MS-B86bl run on UPdAs2 (space group P4/nmm) finished: net spin moment = 0.32 Bohr magnetons per atom
GGA-PBEsol run on manganese(II) nitride (space group I4/mmm), under uniaxial strain of +1.5% in the [001] direction (remark: not the ground state) finished: net spin moment = 1.31 Bohr magnetons per atom
PBE0 run on CsRb2CoO4 (space group I-4m2) finished: net spin moment = 0.50 Bohr magnetons per atom
LDA run on VMn2GaO6 (space group R3) finished: net spin moment = 1.00 Bohr magnetons per atom
PBEsol+U run on SmMn2Sn2 (space group I4/mmm) finished: net spin moment = 1.10 Bohr magnetons per atom
vdW-DF run on BaCaMnO4 (space group I4mm), at the lattice parameters of BaSrMnO4 finished: net spin moment = 0.00 Bohr magnetons per atom
r²SCAN run on FeAg3 (space group Pm-3m) (remark: not the ground state; doubtful: the run may have ended in a false, metastable or unconverged electronic or spin state) finished: net spin moment = 0.79 Bohr magnetons per atom
GGA-PBEsol run on MnFe2Pt (space group I-4m2) (remark: not the ground state) finished: net spin moment = 0.85 Bohr magnetons per atom
LDA+U run on Y2Co2O5 (space group P42/m) finished: net spin moment = 0.45 Bohr magnetons per atom
r²SCAN run on Fe4Pt6CoNi (space group P4/mmm), external pressure of 8 GPa finished: net spin moment = 1.47 Bohr magnetons per atom
HSE06 run on ScBi3Ru2O9 (space group C2/m) finished: net spin moment = 0.14 Bohr magnetons per atom
GGA-PBEsol run on CrRuIrGa (space group R3m), under uniaxial strain of +2% in the [1-100] direction finished: net spin moment = 0.00 Bohr magnetons per atom
HSE12 run on FeSn5 (space group I4/mcm) finished: net spin moment = 0.48 Bohr magnetons per atom
HSE06 run on UCuAs2 (space group P4/nmm), +0.5% biaxial strain in the (001) plane finished: net spin moment = 0.55 Bohr magnetons per atom [measured: unstrained UCuAs2 (P4/nmm): saturation moment per atom 0.3175 μB (single crystal, magnetisation)]
r²SCAN run on Pb2ZnOsO6 (space group I4/m) finished: net spin moment = 0.20 Bohr magnetons per atom
r²SCAN run on BaCo3Ni2 (space group P6/mmm) finished: net spin moment = 1.04 Bohr magnetons per atom
r²SCAN run on TiAlCu3 (space group R3m), R3m order with 57% unlike pairs finished: net spin moment = 0.10 Bohr magnetons per atom
LDA run on FeNi3 (space group I4/mmm) finished: net spin moment = 1.08 Bohr magnetons per atom [measured: FeNi3 (Cu3Au type, Pm-3m): saturation moment per atom 1.2 μB (ordered, approximate)]
LDA run on defect chalcopyrite manganese gallium selenide, under uniaxial strain of +0.5% in the [001] direction finished: net spin moment = 0.71 Bohr magnetons per atom
r²SCAN run on Mn4VFeSn2N2 (space group I4/mmm), on the lattice of Mn4VFeGe2N2 finished: net spin moment = 0.87 Bohr magnetons per atom
OFR2 run on FeRhPdGa (space group F-43m) finished: net spin moment = 0.85 Bohr magnetons per atom
GGA-PBEsol run on Ti3Mn5Co3Zn (space group P3m1) finished: net spin moment = 0.19 Bohr magnetons per atom
GGA-PBEsol run on Fe2MnPd (space group Fm-3m) (remark: doubtful) finished: net spin moment = 2.01 Bohr magnetons per atom
HSE06 run on cubic SRO (space group Pm-3m) finished: net spin moment = 0.40 Bohr magnetons per atom [measured: SrRuO3 (orthorhombic distorted perovskite (GdFeO3 type), Pnma): saturation moment per atom 0.28 μB (high-field magnetization)]